According to DFT (r2SCAN), Cu4Zn2Si2Se5S3 (space group No. 1) (strained +2.25% in shear between [001] and [100]) (remark: without LO-TO splitting) has a maximum zone-center phonon frequency (no LO-TO splitting) of 480 cm-1.
According to DFT (PBEsol), CdZn3S4 (space group Amm2) (on the lattice of MgZn3S4) (remark: without LO-TO splitting) has a maximum zone-center phonon frequency (no LO-TO splitting) of 343 cm-1.
At the DFT (r2SCAN) level, BeHg3Se2Te2 (space group No. 25) (remark: without LO-TO splitting) shows a maximum zone-center phonon frequency (no LO-TO splitting) of 426 cm-1.
At the N12 level, K2ThCu2S4 (space group No. 12) (remark: without LO-TO splitting) shows a maximum zone-center phonon frequency (no LO-TO splitting) of 309 cm-1.
According to HSE06+D3(BJ), HfNb2S6 (space group No. 162) (remark: without LO-TO splitting) has a maximum zone-center phonon frequency (no LO-TO splitting) of 399 cm-1.
At the DFT (r2SCAN) level, cubic trizirconium tetranitride (+0.5% (110) biaxial strain) (remark: without LO-TO splitting) shows a maximum zone-center phonon frequency (no LO-TO splitting) of 674 cm-1.
According to DFT (r2SCAN), W3Ti (space group P4/mmm) (remark: without LO-TO splitting) has a maximum zone-center phonon frequency (no LO-TO splitting) of 305 cm-1.
At the DFT (PBEsol) level, PtIrCu2 (space group No. 225) (remark: without LO-TO splitting) shows a maximum zone-center phonon frequency (no LO-TO splitting) of 237 cm-1.
At the DFT (r2SCAN) level, silver aluminium oxide (space group No. 194) (strained +3.38% in shear between [11-20] and [0001]) (remark: without LO-TO splitting) shows a maximum zone-center phonon frequency (no LO-TO splitting) of 806 cm-1. In the lab, unstrained AgAlO2 (3-layer polytype, R-3m) shows a highest zone-centre phonon of 711 cm⁻¹ (powder, Raman).
At the DFT (LDA) level, NiAs-type TiSe (space group P63/mmc) (remark: without LO-TO splitting) shows a maximum zone-center phonon frequency (no LO-TO splitting) of 283 cm-1.
According to PET-OMat-S (machine-learned potential), Mg3Zn5S5Te3 (space group P3m1) (remark: without LO-TO splitting) has a maximum zone-center phonon frequency (no LO-TO splitting) of 364 cm-1.
According to EAM (force field), Mo2WAl (space group No. 225) (remark: without LO-TO splitting) has a maximum zone-center phonon frequency (no LO-TO splitting) of 270 cm-1.
At the hybrid DFT (HSE06) level, KAg3ZrSe4 (space group No. 215) (+1.6% [110] uniaxial strain) (remark: without LO-TO splitting) shows a maximum zone-center phonon frequency (no LO-TO splitting) of 283 cm-1.
At the DFT (r2SCAN) level, Ti3InN (space group No. 221) (+2% (001) biaxial strain) (remark: without LO-TO splitting) shows a maximum zone-center phonon frequency (no LO-TO splitting) of 631 cm-1.
At the DFT (r2SCAN) level, Ag2In2SeS3 (space group No. 5) (remark: without LO-TO splitting) shows a maximum zone-center phonon frequency (no LO-TO splitting) of 318 cm-1.
At the hybrid DFT (HSE06) level, tungsten(IV) oxide (space group No. 225) (+1% (001) biaxial strain) (remark: without LO-TO splitting) shows a maximum zone-center phonon frequency (no LO-TO splitting) of 638 cm-1.
At the DFT (r2SCAN) level, LuScGe2O7 (space group No. 5) (using the LaScGe2O7 cell parameters) (remark: without LO-TO splitting) shows a maximum zone-center phonon frequency (no LO-TO splitting) of 887 cm-1.
According to DFT (PBEsol), YZrF6 (space group Fm-3m) (remark: without LO-TO splitting) has a maximum zone-center phonon frequency (no LO-TO splitting) of 533 cm-1.
According to DFT (PBEsol), GaAlInB2N5 (space group No. 8) (-0.8% (001) biaxial strain) (remark: without LO-TO splitting) has a maximum zone-center phonon frequency (no LO-TO splitting) of 1002 cm-1.
At the r2SCAN+rVV10 level, Mo2PtS6 (space group No. 12) (remark: without LO-TO splitting) shows a maximum zone-center phonon frequency (no LO-TO splitting) of 447 cm-1.
At the DFT (PBEsol) level, Ga2AsSb (space group No. 156) (+2.4% strain along [11-20], no Poisson relaxation) (remark: without LO-TO splitting) shows a maximum zone-center phonon frequency (no LO-TO splitting) of 247 cm-1.
According to DFT (PBEsol), Sn2HfSiO8 (space group No. 65) (remark: without LO-TO splitting) has a maximum zone-center phonon frequency (no LO-TO splitting) of 800 cm-1.
According to DFT (PBEsol), Cs3Ag2Cl2Br3 (space group No. 139) (+1% [110] uniaxial strain) (remark: without LO-TO splitting) has a maximum zone-center phonon frequency (no LO-TO splitting) of 196 cm-1.
According to DFT (r2SCAN), tetragonal rutile vanadium(IV) oxide (remark: without LO-TO splitting) has a maximum zone-center phonon frequency (no LO-TO splitting) of 645 cm-1. Measurements on VO2 (low-temperature phase, P21/c) find a highest zone-centre phonon of 710 cm⁻¹ (infrared-active, E perpendicular to a_m, infrared spectroscopy).
At the DFT (r2SCAN) level, chromium monosilicide (space group No. 198) (remark: without LO-TO splitting) shows a maximum zone-center phonon frequency (no LO-TO splitting) of 488 cm-1.
According to DFT (r2SCAN), SrCu2Sn2 (space group No. 12) (+2% strain along [001], no Poisson relaxation) (remark: without LO-TO splitting) has a maximum zone-center phonon frequency (no LO-TO splitting) of 195 cm-1.
At the PET-OMAD-S (machine-learned potential) level, AuCuIn2Te4 (space group No. 82) (remark: without LO-TO splitting) shows a maximum zone-center phonon frequency (no LO-TO splitting) of 174 cm-1.
According to PET-OMAD-S (machine-learned potential), Y2ScRh3Ni3In3 (space group Imm2) (+1% biaxial strain in the (010) plane) (remark: without LO-TO splitting) has a maximum zone-center phonon frequency (no LO-TO splitting) of 232 cm-1.
At the GFN1-xTB (tight binding) level, In4AlN5 (space group No. 160) (remark: without LO-TO splitting) shows a maximum zone-center phonon frequency (no LO-TO splitting) of 507 cm-1.
According to PET-OMat-S (machine-learned potential), Pd2Ag2Zn (space group No. 139) (remark: without LO-TO splitting) has a maximum zone-center phonon frequency (no LO-TO splitting) of 202 cm-1.
At the DFT (PBEsol) level, Ba2MgH6 (space group No. 164) (remark: without LO-TO splitting) shows a maximum zone-center phonon frequency (no LO-TO splitting) of 1196 cm-1.
According to DFT (r2SCAN), Cd2SnGeP4 (space group I-4) (+2.4% biaxial strain in the (100) plane) (remark: without LO-TO splitting) has a maximum zone-center phonon frequency (no LO-TO splitting) of 353 cm-1.